Computed values

Calculations on triclinic LaMoO6Sb [P-1] with r2SCAN yield a computed minimum vertical gap between the valence and conduction bands of 2.35 eV.

With r2SCAN+rVV10, we obtain for GeTeSe [I212121] a computed band gap of 0.83 eV.

Calculations on the (100) face of monoclinic ordered MgSnAs0.5P1.5 [C2] with the study of adsorption in HSE06 (starting from r2SCAN+rVV10's structures) yield a CO adsorption energy (HSE06) of -0.31 eV.

Calculations on Ag15BiAl16Te8S24 [P1] with r2SCAN with spin-orbit coupling yield a valence-band-edge spin splitting calculated with r²SCAN of 7 meV, a r²SCAN linear spin-splitting constant α_VBM of 0.08 eV Å, a relative weight of the Rashba component in the r2SCAN valence-band-edge spin texture of 13 %, a proportion of spin along one axis at the top of the valence band (r2SCAN meta-GGA) of 73 % and an overall single-axis fraction of the VBM spin texture (r2SCAN) of 73 %.

Calculations on the (001) face of monoclinic Si7V4Zn [C2/c] with r2SCAN yield a specific surface energy of 2.00 J/m^2.

Calculations on monoclinic C4NTi5 [C2/m] with r2SCAN yield a crystallographic density D_x of 5.01 g/cm^3, a decomposition energy (negative if stable) of 1 meV/atom, an atomisation energy per atom of 7.07 eV per atom and a N(E_F) of 0.19 per eV per atom.

Measurements on CoCr2O4 (Fd-3m) find a formation enthalpy of -1430 kJ/mol (298 K, thermochemical tables). With HSE06, we obtain for spinel CoCr2O4 an E_form of -2.20 eV per atom.

With r2SCAN, we obtain for alpha-eucryptite (LiAlSiO4) [R3] a self-trapped hole level depth of 2.40 eV, an E_ST(h⁺) of 0.98 eV and an energy level above the VBM of a hole self-trapped on O of 2.40 eV.